Crystal, Symmetry, System, experiment, Method, Remark, Result
ZrNbCN, R3m, -, -, DFT-PBE, -, formation energy per atom -1.13 eV atom⁻¹
Pd3Nb2Se8, Pbam, uniaxial strain ε = -2.4% along [100], -, DFT-PBEsol, -, average volume per atom 21.6 Å3/atom
GaAlNAs, P3m1, -, -, DFT-PBEsol, -, D(E) averaged from about 0.2 eV below to about 0.2 eV above EF 0.136 states/eV per atom; ⟨vF⟩ 4.192 10⁵ m/s
LaLuTa2O8, P2, in the YLuTa2O8 lattice, -, DFT-r2SCAN, -, average electron effective mass 1.77 m_0
Zn2AsBr, R3m, -, -, optB88-vdW, without LO-TO splitting, ω_max(Γ) 266 cm⁻¹
PtS-type PtO, -, in the PdO lattice, "unstrained PtO (P42/mmc): highest zone-centre phonon 657 cm⁻¹ (B1g, highest of Raman-active modes only, Raman scattering)", AM05, without LO-TO splitting, ω_max(Γ) 634 cm⁻¹
fcc Pt, -, -, volume 15.08 Å³/atom (diffraction), DFT-PBE, -, average volume per atom 15.6 Å3/atom
tetragonal WO3, P4/nmm, uniaxial strain ε = +3% along [110], unstrained WO3 (P4/nmm): volume 13.83 Å³/atom (diffraction), PET-MAD-S 1.6 (machine-learned potential), -, average volume per atom 14.1 Å3/atom
NbW3Se8, Imm2, -1.5% uniaxial strain along [001], -, PBE+D3(BJ), -, longest W–X distance (X = first-shell neighbor) 2.546 Å; mean lateral strain ε_lat 0.262 %
In2CO, P4/mmm, (001) plane strained biaxially by +1%, -, MACE-MPA-0 (machine-learned potential), -, average volume per atom 13.9 Å3/atom
WMo3C4, P63/mmc, (0001) plane strained biaxially by -1.2%, -, SCAN, -, D(E) averaged from about 0.4 eV below to about 0.4 eV above EF 0.307 states/eV per atom
BaLi2SnSe4, I-42m, -, -, PW91, doubtful: it includes the strain energy of another functional's geometry, formation energy per atom -1.20 eV atom⁻¹
Mo, Fm-3m, -, Mo (Im-3m): volume 15.58 Å³/atom (diffraction), DFT (LDA), -, average volume per atom 15.2 Å3/atom
Zn2SnGeO6, R3, (0001) plane strained biaxially by +1.5%, -, DFT-PBE, -, average volume per atom 11.4 Å3/atom
chalcopyrite ZnGeAs2, -, -, -, DFT-r2SCAN, -, lowest optical phonon frequency at Γ (imaginary shown as negative) 75.48 cm⁻¹
Sn3GePb3, Cm, -, -, DFT-r2SCAN, -, crystal density 6.908 g/cc; mean distance to the closest neighbouring atom 2.805 Å; a-axis length 15.51 Å; cell parameter along the b axis 4.656 Å; lattice constant c 14.07 Å; conventional unit cell angle β 96.05 °
wurtzite InAs, -, (0001) plane strained biaxially by -4.5%, unstrained InAs (F-43m): volume 27.79 Å³/atom (diffraction), GFN1-xTB (tight binding), -, average volume per atom 26.7 Å3/atom
Mg3ZnO4, Cmmm, -, -, MACE-MPA-0 (machine-learned potential), -, isotropic shear modulus μ (Hill approximation) 96.07 GPa; E_Hill 238.6 GPa; ΔE relative to C2/m -0.54 meV atom⁻¹
Na6CSe, P-6m2, -, -, DFT-PBE, -, average volume per atom 23.2 Å3/atom
zinc-blende SiGe, -, (001) plane strained biaxially by +1.5%, -, DFT-r2SCAN, -, lowest optical phonon frequency at Γ (imaginary shown as negative) 406.9 cm⁻¹
zinc-blende GaAs, -, (001) plane strained biaxially by -0.75%, "unstrained GaAs (zincblende, F-43m): band gap 1.43 eV", WC, doubtful: the gap is so narrow that the bands may be crossed or inverted, calculated minimum direct band gap 0.069 eV
BeZnSeTe, P3m1, -, -, DFT-PBE, -, lowest optical phonon frequency at Γ (imaginary shown as negative) 60.61 cm⁻¹
Ca2PI, R-3m, -, -, WC, -, average electron effective mass 0.47 m_0
cubic Ag2O, -, -, volume 17.98 Å³/atom (diffraction), WC, -, average volume per atom 17.7 Å3/atom